Computed values

Hf3SnC2Sb (R3m) was studied in r2SCAN meta-GGA, where its shear modulus equals 28.8 GPa and its elastic modulus equals 74.2 GPa. BaTe (P63/mmc) was studied in r²SCAN+rVV10, where its bulk modulus B_0 equals 32 GPa. Experimentally, BaTe (6-coordinated) has a bulk modulus of 29.4 GPa. Within r2SCAN meta-GGA, TiAgAu (Pnma) is found to have a ρ of 11.58 g/cm³, an E_compound − E_competing phases of 62 meV per atom, an E_coh of 3.92 eV atom⁻¹ and a DOS at the Fermi level of 0.35 per eV per atom. SrYGaGeO6 (Pc) was studied in r²SCAN+rVV10, where its net spin moment equals 0.00 Bohr magnetons per atom. Within r2SCAN meta-GGA, Sr2La2Mg2TaSbO12 (P2_1) is found to have an ion-clamped dielectric constant (r²SCAN) of 3.97. Within r²SCAN+rVV10, cubic perovskite SrNbO3 is found to have an atomic volume of 13.1 Å^3/atom. Measurements on SrNbO3 (Pnma) find a volume of 13.07 Å³/atom (diffraction). Within GGA-PBEsol, the (0001) surface of Li2Sc6Sb3Se6 (P-31m) is found to have a surface formation energy of 0.23 J m-2. Within band alignment (HSE06, as a correction to r²SCAN+rVV10), the (10-10) surface of BaPb3O4 (P-62c) (against: GaAs) (remark: the crystal distorts in a learned potential) is found to have a HSE06 conduction band offset relative to GaAs for the most stable surface of 1.82 eV, a hole barrier height Φ_h from GaAs (HSE06, most stable facet) of -0.39 eV and a minimum band offset relative to GaAs (HSE06) of -0.39 eV. Within r²SCAN+rVV10, indium(II) telluride (R3m) is found to have a crystal elongation from the Wulff construction of 1. Tl2Sr4O7 (Cmcm) was studied in r2SCAN meta-GGA, where its ΔE_f equals -2.13 eV atom⁻¹. Within r2SCAN meta-GGA, CsTi9B12Sb6 (P-31m) is found to have a bulk modulus B_0 of 76 GPa. macedonite (lead(II) titanate) was studied in r2SCAN meta-GGA, where its bulk modulus B_0 equals 73 GPa. In the lab, it shows a bulk modulus of 81.56 GPa. Within r2SCAN meta-GGA, Al2PI3 (I-42d) is found to have a shear modulus of 15 GPa and an elastic modulus of 36 GPa. Within HSE06 hybrid DFT, CoTaO4 (I4_1md) is found to have a computed energy band gap of 3.46 eV. The (114) surface of Ta3Ru8Al5 (P4/mmm) was studied in r2SCAN meta-GGA, where its surface formation energy equals 2.73 J m-2. Sc2Al2S2F7 (I4/mmm) was studied in SCAN, where its atomic volume equals 14.0 Å^3/atom. A (11-20) slab of HfCo3B2 (P6/mmm) (treated as non-magnetic) was studied in r2SCAN meta-GGA, where its work function Φ equals 4.19 eV. Within r2SCAN meta-GGA, the (011) surface of Mg15GaSi15BAs32 (P1) (remark: may be polar) is found to have a surface formation energy of 0.72 J m-2. Within r2SCAN meta-GGA, the (001) surface of TaSiSb (P4/nmm) (slab: large) is found to have an adsorption energy E_ads of F at the r2SCAN level of -0.22 eV. Within r2SCAN meta-GGA, Hf15Pb6C10 (P-3m1) is found to have an atomic volume of 16.8 Å^3/atom. Within HSE06 hybrid DFT, NaSr4SiS4 (Pban) is found to have a computed direct gap E_g^dir of 1.76 eV and a computed E_g (with SOC) of 1.53 eV. Nd2NiO4 (Immm) was studied in r²SCAN+U, where its shear modulus equals 66 GPa and its elastic modulus equals 173 GPa. Within r2SCAN meta-GGA, Sr10Mg9Si10 (P-4) is found to have a bulk modulus B_0 of 44 GPa. Within r2SCAN meta-GGA, MnP-type palladium monosilicide is found to have a ρ of 7.56 g/cm³, an E_compound − E_competing phases of 2 meV per atom, an E_coh of 4.89 eV atom⁻¹ and a DOS at the Fermi level of 0.25 per eV per atom. Experiment gives it a density of 7.69 g/cm³.